Calculated properties

SbSeBr (antimony selenide bromide) (space group P6₃mc); rev-vdW-DF2; calculated E_g (direct): 0.886 eV
LiCdI₃ (space group C2/m); ωB97X; calculated E_gap: 7.99 eV
tetragonal strontium hafnium oxide (space group I4/mcm); PBEsol; lowest zone-centre optic mode frequency (negative when imaginary): -72.61 cm-1; orientationally averaged electronic relative permittivity ε_r,∞: 4.444; static refractive index n(0) averaged over directions: 2.108; Δn (n_e − n_o): 0.033
CoPS (cobalt phosphosulphide) (space group P2₁/c); HSE06; calculated E_gap: 1.31 eV; vs experiment: CoPS (pyrite-type derivative, tetragonal): band gap 0.4 eV (298 K)
Cu₂GeSe₃ (copper germanium selenide) (space group Cm); MACE-MPA-0 (machine-learned potential); average volume per atom: 22.4 Å³/atom; vs experiment: Cu2GeSe3 (Cc): volume 21.48 Å³/atom (293 K, diffraction)
α-V2O5 (space group Pmmn), +4.5% shear strain between [001] and [010]; LDA; calculated E_gap: 1.59 eV; vs experiment: unstrained V2O5 (orthorhombic alpha-V2O5, Pmmn): optical gap 2.47 eV (powder, UV-Vis absorption)
Al₂W₂O₇ (space group C2/m); SCAN (remark: doubtful: it includes the strain energy of another functional's geometry); formation energy: -2.16 eV atom⁻¹
C₆H₉N₃S₂ (space group P2₁); LDA (remark: doubtful: it includes the strain energy of another functional's geometry); formation energy: -0.18 eV atom⁻¹
C₁₀H₆Te₂ (space group P1̄); rVV10; m_h* (harmonic average over directions): 1.591 m₀
ZrO2 (space group P42/nmc), +2.25% shear strain between [100] and [001]; vdW-DF (remark: doubtful); m_h* (harmonic average over directions): 1.596 m₀
ScTi₂VO₆ (space group R3), R3 configuration, 25% heteroatomic pairs; PET-OMat-S (machine-learned potential); average volume per atom: 11.1 Å³/atom
carbon dioxide-III, under an applied pressure of 4 GPa; HSE06+D3; a-axis lattice constant: 5.047 angstrom; lattice parameter b: 4.548 angstrom; c: 6.192 angstrom; mass per unit volume: 2.057 g cm⁻³; mean nearest-neighbour distance: 1.160 angstrom; shortest C–neighbor distance in the first coordination shell: 1.160 angstrom; vs experiment: CO2 (cubic, Pa-3) at ambient pressure: density 1.56 g/cm³ (194 K)
KBiZr₂O₆ (space group R3); LDA+U (remark: doubtful); m_h* (harmonic average over directions): 2.268 m₀
CoGaGe (space group Pnma); PBEsol; average volume per atom: 14.4 Å³/atom
CaLaIr4As4 (space group P4/mmm); r2SCAN; average volume per atom: 19.4 Å³/atom
Ru11Si5 (space group Pm-3m); PBEsol (remark: without LO-TO splitting); highest optical phonon frequency at Γ: 384 cm-1